DFT results

Compound, Symmetry, Case, expt., Functional, Remark, Result
NbP, I4₁md, "ε_[001] = +1%, uniaxial", -, PBEsol, -, volume per atom 15.6 Å^3/atom
InGaPAs, R3m, in the InGaPSb lattice, -, PBE, -, mean nearest-neighbour distance 2.551 Å; mean distance d_avg of the 4 nearest atoms from the As site 2.665 Å
TlInZr₂O₆, Amm2, -, -, PBE, -, theoretical Eg 2.89 eV
MoS₂, -, "atomically thin sheet, both in-plane lattice constants changed by -1.6%", -, PBEsol, -, theoretical min. direct gap 2.019 eV
Fe₄Co₃Mn, P4/mmm, -, -, LDA, -, theoretical Eg 0.00 eV
Pb3SeTe2, P-3m1, -, -, optB88-vdW, -, theoretical Eg 0.70 eV
SnGe2Si3N8, Pm, +2% uniaxial strain along [001], -, PBE+D3(BJ), -, volume per atom 12.1 Å^3/atom
KGe3P3, Pmc21, -1.2% biaxial strain in the (001) plane, -, LDA, -, volume per atom 23.5 Å^3/atom
ordered Sn₀.₅Ge₀.₅S, Pmc2₁, in the SnGeSe₂ lattice, -, LDA, doubtful, conduction-band effective mass 0.34 m0
CoPdPt₂Ge₂Si₂, I4mm, +0.5% isotropic strain within the (001) plane, -, PBEsol, -, a-axis lattice constant 4.800 Å; lattice constant c 9.873 Å; calculated density 11.05 g/cm3; mean nearest-neighbour distance 2.408 Å; minimum distance from Co to its nearest neighbors 2.282 Å; distance from Co to its farthest first-shell neighbor 2.519 Å
NbWCN, Pmm2, -4.5% isotropic strain within the (010) plane, -, r²SCAN, -, minimum optical phonon frequency ω_min at the Γ point (imaginary modes negative) 216.9 cm-1
HfZr₂Ti₂N₅, C2/m, -, -, PBE, -, minimum distance from N to its nearest neighbors 2.164 Å; distance from N to its farthest first-shell neighbor 2.303 Å
Hf₂TaNbC₄, P4/mmm, -, -, PBE, -, a-axis lattice constant 3.222 Å; lattice constant c 9.113 Å; calculated density 11.91 g/cm3; mean nearest-neighbour distance 2.264 Å
TiGaSb, Fdd2, +1.6% isotropic strain within the (010) plane, -, LDA, -, volume per atom 18.1 Å^3/atom
Ga₂AlPAs₂, P3m1, -1.5% isotropic strain within the (112̄0) plane, -, GW (G0W0@PBE), -, theoretical min. direct gap 1.680 eV
ordered InP₀.₅Sb₀.₅, Pmm2, -, -, PET-OMAD-S (machine-learned potential), -, formation energy per atom -0.10 eV atom⁻¹
monoclinic AlNbO₄, C2/m, +1.5% isotropic strain within the (100) plane, -, PBE, doubtful, conduction-band effective mass 1.36 m0
Pb₂SnS₂Te, Imm2, -, -, PET-OMat-S (machine-learned potential), -, formation energy per atom -0.42 eV atom⁻¹
PbTiCSn, Pmm2, -, -, PBE+D3(BJ), without LO-TO splitting, top zone-centre optical mode 580 cm-1
Sn₂GeSiO₈, Cmm2, +2% isotropic strain within the (001) plane, -, mBJ, -, theoretical Eg 2.76 eV
ScAl₃C₃, P6₃/mmc, "ε_[0001] = +0.5%, uniaxial", unstrained ScAl3C3 (P63/mmc): volume 11.68 Å³/atom (diffraction), r²SCAN, -, volume per atom 11.6 Å^3/atom
Y2TaAsO8, Cm, -3% biaxial strain in the (100) plane, -, PET-OMAD-S (machine-learned potential), -, volume per atom 11.8 Å^3/atom
InSb, P4/mmm, optimized from a Cmmm geometry, InSb (F-43m): density 5.77 g/cm³ (300 K), r²SCAN, -, calculated density 7.110 g/cm3; mean nearest-neighbour distance 3.343 Å; a-axis lattice constant 3.343 Å; lattice constant c 4.945 Å; shortest In nearest-neighbor distance 3.343 Å
2H-GaP, -, -, -, BLYP+D3, -, elastic stiffness coefficient c33 181.4 GPa; elastic stiffness coefficient c44 42.54 GPa